Simulation summary

Q: What does r2SCAN meta-GGA give for monazite-type lanthanum arsenate (P2<sub>1</sub>/c, monoclinic)?
A: The shear modulus of elasticity is 47.1 GPa, the Young's modulus is 123 GPa, the Poisson's ratio is 0.31, the ρ is 5.53 g/cm³, the B is 106 GPa and the A<sub>U</sub> is 0.51.

Q: What does r2SCAN+U give for GaCrGeO<sub>6</sub> (P4<sub>2</sub>nm, tetragonal)?
A: The shear modulus of elasticity is 123 GPa, the Young's modulus is 314 GPa, the Poisson's ratio is 0.28, the ρ is 5.64 g/cm³, the B is 233 GPa and the A<sub>U</sub> is 1.2.

Q: What does HSE06 hybrid DFT give for C2AS (P2<sub>1</sub>, monoclinic)?
A: The calculated direct gap E<sub>g</sub>^dir is 6.49 eV and the calculated SOC-corrected band gap is 6.12 eV.
When Ca2Al2SiO7 (tetragonal, P-421m) is measured, the optical gap is 5.74 eV (powder, host absorption edge, undoped, diffuse reflectance).

Q: What does r2SCAN meta-GGA give for Sc<sub>3</sub>SiC (P4/mbm, tetragonal)?
A: The average QTAIM atomic volume of Sc is 11.4 Å^3, the average QTAIM atomic volume of Si is 35.5 Å^3 and the average QTAIM atomic volume of C is 16.7 Å^3.

Q: What does HSE06 hybrid DFT give for UOCl<sub>4</sub> (I4/m, tetragonal)?
A: The calculated direct gap E<sub>g</sub>^dir is 3.03 eV, the calculated SOC-corrected band gap is 2.57 eV and the calculated minimum direct band gap with spin-orbit coupling is 2.77 eV.

Q: What does r2SCAN meta-GGA give for BiOF (R-3m)?
A: The V/N is 15.5 A^3/atom.
When BiOF (P4/nmm) is measured, the volume is 14.66 Å³/atom (diffraction).

Q: What does r2SCAN meta-GGA give for YRh2Zn (P4/mmm)?
A: The ρλ product along the least favorable axis is 18.5 ×10⁻¹⁶ Ω m².

Q: What does r2SCAN meta-GGA give for Ir<sub>3</sub>Te<sub>4</sub>S<sub>2</sub> (C2/m, monoclinic)?
A: The Drude plasma energy ħΩ_p is 1.58 eV, the rms electron group velocity at E<sub>F</sub> is 3.61 ×10⁵ m/s, the λ × ρ<sub>0</sub> is 73.3 ×10⁻¹⁶ Ω m², the minimum unscreened plasma frequency is 0.86 eV, the largest intraband plasma frequency is 2.26 eV and the electrical resistivity times electron mean free path (ρ·λ) for transport along the best axis is 36.8 ×10⁻¹⁶ Ω m².

Task: estimate the r2SCAN meta-GGA result for MgZn<sub>2</sub>In (Amm2, orthorhombic).
Answer: real part ε<sub>1</sub> of the complex permittivity for 633 nm light -32 and imaginary part of the relative permittivity at 633 nm 32

Q: What does r2SCAN shifted to the HSE06 gap with spin–orbit coupling give for RbKSr<sub>2</sub>Bi<sub>2</sub> (P4mm, tetragonal)?
A: The ordinary refractive index at 589 nm is 3.32 and the refractive index along the c axis at 589 nm is 3.14.

Task: estimate the r2SCAN meta-GGA result for La<sub>2</sub>Rh<sub>4</sub>AuSn<sub>3</sub> (P-4m2, tetragonal).
Answer: electric field gradient V<sub>zz</sub> at La 4.47 ×10²¹ V/m², quadrupole asymmetry parameter for lanthanum 0.50, modulus of the lanthanum nuclear quadrupole coupling e²Qq/h 22.3 MHz and La NQR frequency ν<sub>NQR</sub> (highest line) 4.65 MHz

Task: estimate the r2SCAN meta-GGA result for V<sub>6</sub>Sn<sub>2</sub>C (P-62m, hexagonal).
Answer: ρλ product along the least favorable axis 32.0 ×10⁻¹⁶ Ω m²

Task: estimate the r2SCAN with spin–orbit coupling result for Cs<sub>3</sub>KW<sub>2</sub>S<sub>8</sub> (P-3m1, trigonal).
Answer: r2SCAN E<sub>g</sub> w/ SOC 2.42 eV

Q: What does r2SCAN+U give for KNiScF6 (Imma)?
A: The net magnetization is 0.00 Bohr magnetons per atom.

Task: estimate the r2SCAN meta-GGA result for SrMg<sub>2</sub>Au<sub>4</sub>Al (R-3m, rhombohedral).
Answer: λ<sub>dip</sub> (reflectance) 650 nm and reflectivity at the dip 63 %

Task: estimate the r2SCAN meta-GGA result for YScCSe (P-3m1, trigonal).
Answer: R at λ = 450 nm 34 %, R at λ = 550 nm 39 %, R at λ = 633 nm 38 % and R at λ = 650 nm 39 %

Q: What does r2SCAN meta-GGA give for ordered In<sub>0.5</sub>Ga<sub>0.5</sub>F<sub>3</sub> (P-31c, trigonal)?
A: The pressure coefficient of the band gap dE_g/dP is 44.5 meV/GPa, the calculated hydrostatic deformation potential of the gap (dE_g/dlnV) is -1.93 eV, the calculated direct band gap deformation potential ∂E<sub>g</sub>,dir/∂ln V is -3.09 eV and the B is 43.3 GPa.

Q: What does r2SCAN shifted to the HSE06 gap give for K<sub>4</sub>UO<sub>5</sub> (P-1, triclinic)?
A: The refractive index at 589 nm in a direction 34° from the a axis is 1.76, the 589 nm refractive index for polarization 27° off the c-axis is 1.81 and the n(589 nm) at 43° from the b axis is 1.82.

Q: What does r2SCAN meta-GGA give for Pt5GaP (P4/mmm)?
A: The interband imaginary permittivity ε″ at 3 eV is 16 and the interband imaginary permittivity ε″ at 5 eV is 7.5.

Task: estimate the r2SCAN meta-GGA result for Sc<sub>3</sub>Ag<sub>4</sub>Ge<sub>4</sub> (Immm, orthorhombic).
Answer: interband imaginary permittivity ε″ at 0.5 eV 33, interband imaginary permittivity ε″ at 0.75 eV 21, interband imaginary permittivity ε″ at 1 eV 20, interband imaginary permittivity ε″ at 1.25 eV 18, interband imaginary permittivity ε″ at 1.5 eV 20 and interband imaginary permittivity ε″ at 2 eV 24

Task: estimate the r2SCAN+rVV10 result for TiNbTe<sub>4</sub> (C2/m, monoclinic).
Answer: density of states at the Fermi level with spin-orbit coupling 0.59 per eV per atom

Q: What does r2SCAN meta-GGA give for Rb<sub>2</sub>CaZn<sub>2</sub>O<sub>4</sub> (C2/m, monoclinic)?
A: The average QTAIM atomic volume of Rb is 24.2 Å^3, the average QTAIM atomic volume of Ca is 11.6 Å^3, the average QTAIM atomic volume of Zn is 10.8 Å^3 and the average QTAIM atomic volume of O is 16.1 Å^3.

Q: What does r2SCAN+rVV10 give for Tl<sub>3</sub>ScPu<sub>2</sub>S<sub>6</sub> (C2/m, monoclinic)?
A: The V/N is 25.6 A^3/atom.

Task: estimate the r2SCAN meta-GGA result for La<sub>2</sub>PtAl<sub>6</sub> (P-3m1, trigonal).
Answer: shear modulus of elasticity 31.4 GPa, Young's modulus 83.0 GPa, Poisson's ratio 0.32, ρ 5.68 g/cm³, B 76.3 GPa and A<sub>U</sub> 0.64